Simulation summary

crystal; symmetry; system; theory; remark; result; measured
La2Zr2O7; No. 227; -; SevenNet-l3i5 (machine-learned potential); -; ΔH_f -3.47 eV atom⁻¹; formation enthalpy = -4102 kJ/mol (powder, 298 K, high-temperature oxide melt drop solution calorimetry)
CsNaMgCdBi2; No. 25; -; PBEsol; -; ΔH_f -0.37 eV atom⁻¹; -
Nb4Mo; No. 166; -; PBEsol; -; min. optical phonon freq. at Γ (imag. as negative) 165.5 1/cm; -
Hf3VC3N; No. 160; -; SG4; -; D(E) averaged from about 0.2 eV below to about 0.2 eV above E_F 0.230 states/eV per atom; -
C22H18N4O6S2; P21/c; +0.5% uniaxial strain along [100]; HSE06+D3; -; d_max from O to its first coordination shell 1.228 Å; -
Pb3CdSe4; No. 123; -2% biaxial strain in the (100) plane; B1WC; doubtful: the k-points may have missed a band edge, or a crossing of bands; calculated energy band gap 0.50 eV; -
β-acetonitrile (C2H3N); Cmc21; +4.5% uniaxial strain along [010], other dimensions held; rVV10; -; "elastic strain energy 1.198 meV atom⁻¹; uniaxial stress (+ tensile, − compressive) 0.801 GPa"; -
Hf3B2; P4/mbm; on the lattice of Ta3B2; r2SCAN; -; "D(E) averaged from about 0.2 eV below to about 0.2 eV above E_F 0.768 states/eV per atom; G_VRH 141.4 GPa; E_Hill 362.1 GPa; single-crystal elastic constant C11 463.3 GPa; single-crystal elastic constant C12 165.9 GPa; single-crystal elastic constant C13 204.3 GPa"; -
Ti2Si2MoC5; No. 156; P3m1 order with 12% unlike pairs; LDA; doubtful: it includes the strain energy of another functional's geometry; E − E(P3m1 order, 25% unlike pairs) 11.65 meV atom⁻¹; -
orthorhombic In2W3O12; -; -; HSE06; -; "unit-cell parameter a 13.60 Å; b 9.720 Å; length of lattice vector c 9.817 Å; crystallographic density D_x 4.981 g/cm3; average nearest-neighbor distance 1.805 Å; distance from oxygen to the closest atom in its first coordination shell 1.760 Å"; a = 13.382, b = 9.614, c = 9.713 Å (diffraction, on the paper's own axes)
C17H13F3O5S; P-1; at 0.5 GPa; r2SCAN+D3(BJ); -; volume per atom 9.7 Å^3/atom; C17H13F3O5S (P-1) at ambient pressure: volume = 10.85 Å³/atom (273 K, diffraction)
6H-Ba4Ta2O9; No. 176; -; r2SCAN; doubtful; hole eff. mass (directional harmonic avg.) 3.002 m_e; -
CdZrSi2O7; No. 5; -4.5% uniaxial strain along [100]; HSE06; -; "unit-cell parameter a 6.506 Å; b 8.767 Å; length of lattice vector c 4.813 Å; crystallographic density D_x 4.613 g/cm3; average nearest-neighbor distance 1.715 Å; distance from cadmium to the closest atom in its first coordination shell 2.201 Å"; -
TiAl3-type VPt3; -; -3% uniaxial strain along [001], other dimensions held; PBEsol+DMFT; -; calculated energy band gap 0.00 eV; -
K3MoS4; No. 217; -; r2SCAN; -; calculated energy band gap 0.00 eV; -
Pd3C; No. 182; -; LDA; -; ΔH_f 0.17 eV atom⁻¹; -
AgSe; No. 87; +2.4% uniaxial strain along [001]; LDA; -; D(E) averaged from about 0.2 eV below to about 0.2 eV above E_F 0.356 states/eV per atom; -
Bi4Te4SeS; P2/m; -2.25% uniaxial strain along [010]; rev-vdW-DF2; -; volume per atom 32.0 Å^3/atom; -
CoAgSn6; No. 148; -; SevenNet-0 (machine-learned potential); -; "single-crystal elastic constant C44 6.98 GPa; Poisson's ratio from the Hill-averaged bulk and shear moduli 0.439; isotropic aggregate V_P 3.129 km s⁻¹; transverse sound velocity v_t of the polycrystalline aggregate 1.035 km s⁻¹; θ_D^el 119.8 K"; -
Ag3HfCl7; No. 8; -; AM05; doubtful: it includes the strain energy of another functional's geometry; ΔH_f -1.03 eV atom⁻¹; -
TaNi4Al5; No. 123; -; r2SCAN; -; ΔH_f -0.62 eV atom⁻¹; -
Al2NP; No. 160; at 4 GPa; LC-ωPBE; doubtful; calculated energy band gap 5.23 eV; -
ordered In0.4Al0.6P; No. 160; -; r2SCAN; -; "crystallographic density D_x 3.441 g/cm3; average nearest-neighbor distance 2.398 Å; unit-cell parameter a 3.987 Å; length of lattice vector c 48.95 Å; mean distance d_avg of the 4 nearest atoms from the In site 2.511 Å"; -
Ni9InSn2; No. 123; -; MS-PBEl; doubtful; ΔH_f -0.15 eV atom⁻¹; -
Nb4LiAlC2; P-6m2; -; PBEsol; -; ΔH_f -0.37 eV atom⁻¹; -
Mg6SeS2Te3; P31m; +1% biaxial strain in the (0001) plane, other dimensions held; r2SCAN; -; calculated direct band gap 2.210 eV; -
ZrHfSnTe6; No. 156; -; r2SCAN+rVV10; -; ΔH_f -0.72 eV atom⁻¹; -
cubic ScN; -; -0.75% biaxial strain in the (110) plane; TPSS; -; D(E) averaged from about 0.2 eV below to about 0.2 eV above E_F 0.024 states/eV per atom; -
Pd7Al; No. 139; -; LDA; doubtful: it includes the strain energy of another functional's geometry; ΔH_f -0.33 eV atom⁻¹; -
Zr2TiSn2Se10; P3m1; -0.8% uniaxial strain along [1-100]; HSE06+D3; -; volume per atom 25.4 Å^3/atom; -
MnSnS4; No. 10; spins alternating (100) planes; r2SCAN+rVV10; -; volume per atom 20.7 Å^3/atom; -
Al3NP2; No. 156; on the lattice of Ga3NP2; r2SCAN; doubtful: the result may have an error that comes from the set-up or the analysis; first-shell ⟨d⟩ at the Al site 2.221 Å; -